First-principles data

r2SCAN run on InBPAs [R3m, rhombohedral], in the unit cell of GaBPAs finished: density of states within about 0.2 eV of the Fermi energy = 0.167 states/eV per atom, average Fermi velocity = 4.093 10⁵ m/s
PET-OMAD-S (machine-learned potential) run on Au6GaSb (gold gallium antimonide) [Pmm2, orthorhombic] (remark: doubtful: it relaxed to a cell whose proportions differ from the given one's by over 8%) finished: volume per atom = 17.8 Å³/atom
PBEsol run on TiMg2SiO6 [R3, rhombohedral], uniaxial strain ∥ [0001]: +3% (remark: doubtful: it includes the strain energy of another functional's geometry) finished: energy relative to the unstrained structure = 11.00 meV per atom
PET-OMAD-S (machine-learned potential) run on Rb2PtS2 (rubidium platinum sulfide) [Immm, orthorhombic], (001) in-plane biaxial strain of +3% finished: energy relative to the unstrained structure = 13.74 meV per atom, half-trace of the in-plane stress tensor (compression negative) = 2.746 GPa
SevenNet-l3i5 (machine-learned potential) run on B1 ZrN, uniaxial strain ∥ [001]: -2.4% finished: energy relative to the unstrained structure = 10.10 meV per atom, uniaxial stress σ (positive in tension) = -11.44 GPa
PET-OMat-S (machine-learned potential) run on CdHgTe2 [R3m], -1% uniaxial strain along [1-100] finished: volume per atom = 36.6 Å³/atom
r2SCAN run on BiMg3PAs2 [P-6m2, hexagonal], external pressure of 1.5 GPa (remark: without LO-TO splitting) finished: highest optical phonon frequency at Γ = 445 cm^-1
optB86b-vdW run on W3TaS7Se [P3m1, trigonal] (remark: doubtful: it includes the strain energy of another functional's geometry) finished: ΔE_f = -0.97 eV/atom
LDA run on ordered Hf0.5Zr0.5N [P4/mmm, tetragonal], (001) in-plane biaxial strain of -3% finished: volume per atom = 10.8 Å³/atom
MACE-MPA-0 (machine-learned potential) run on rock salt CsH finished: bulk modulus B = 15 GPa; vs experiment: bulk modulus 8 GPa (powder, high-pressure X-ray diffraction)
PBEsol run on Na2MnF4 (sodium manganese fluoride) [I4/mmm, tetragonal] (remark: doubtful) finished: hole effective mass (harmonic mean over directions) = 5.319 m0
LAK run on CuVI2F [P2/m, monoclinic] finished: magnetic moment = 0.60 μB/atom